compound, space group, system, functional, remark, result, expt.
HZO (010) surface, Pc, t_film = 15.7 Å, rev-vdW-DF2, -, VBM depth below vacuum 7.49 eV, -
Mo, -, "(001) film, about 8 Å thick, with Nb for the outermost Mo", PBEsol, -, work function Φ 3.93 eV, -
InBP2, -, "(11-20)-oriented film, ~7 Å thick, indexed on the ordered crystal's axes, outermost P replaced by N", PBE, -, VBM depth below vacuum 4.61 eV, -
WZ indium phosphide, -, "Ge_In center, substituted fraction x = 1/18", PBE+D3(BJ), -, computed largest eigenvalue gap in the neighborhood of the Fermi level 0.335 eV; computed highest occupied to lowest unoccupied eigenvalue gap 0.000 eV, "InP (P63mc): band gap 1.42 eV (nanostructure, 300 K, photoluminescence)"
marcasite-type ruthenium diantimonide, -, "Ag_Ru center, substituted fraction x = 1/8", PBE, "doubtful: the moment doesn't fit the electron count, so bands are partly filled on this k-mesh", net spin magnetic moment per cell 0.516 μ_B; maximum local spin moment 0.150 μ_B, -
MgZn4S5 (100) surface, Imm2, t_film = 5.7 Å, r2SCAN+D4, -, VBM depth below vacuum 6.27 eV, -
HfZrTi2O8, I-4, "neutral V_O center (site 1 of 2), periodic cell with 24 atoms", PBE, -, computed largest eigenvalue gap in the neighborhood of the Fermi level 2.374 eV; computed highest occupied to lowest unoccupied eigenvalue gap 0.529 eV, -
HgPBr, Cm, -, PBE+D3(BJ), without LO-TO splitting, ω_max(Γ) 332 1/cm, -
Ta2O5, Pbam, "neutral O vacancy (site 2 of 3), 28-atom cell, O-rich", SCAN, doubtful: it includes the strain energy of another functional's geometry, energy of formation 6.47 eV, -
B1 sodium chloride (110) surface, -, t_film = 9.9 Å, PBE+D3, -, VBM depth below vacuum 6.18 eV, NaCl (Fm-3m): ionisation energy 8.54 eV (photoelectric threshold)
GeBrI, P3m1, "neutral V_Br center, 27 atoms per supercell, pure elements as reference", LDA, doubtful: it includes the strain energy of another functional's geometry, energy of formation 3.03 eV, -
Ge3H, -, "sheet, with Br for the outermost H", PBEsol, -, EA 5.14 eV, -
boron nitride, -, "Ge_N center in a sheet, substituted fraction x = 1/16", optB86b-vdW, -, net spin magnetic moment per cell 1 μ_B; maximum local spin moment 0.340 μ_B, -
Ga, Cmce, "(010) surface, 3.8 Å film", PBEsol, -, mean distance to the closest neighbouring atom 2.663 Å; film thickness t from the outermost nuclear positions 1.427 Å; minimum nearest-neighbour distance 2.663 Å, -
MgAl7, R-3m, -, SevenNet-0 (machine-learned potential), doubtful: it relaxed to a cell whose proportions differ from the given one's by over 8%, average volume per atom 17.2 Å^3/atom, -
BaCuO2, Cmcm, -, r²SCAN, -, formation enthalpy -1.88 eV/atom, -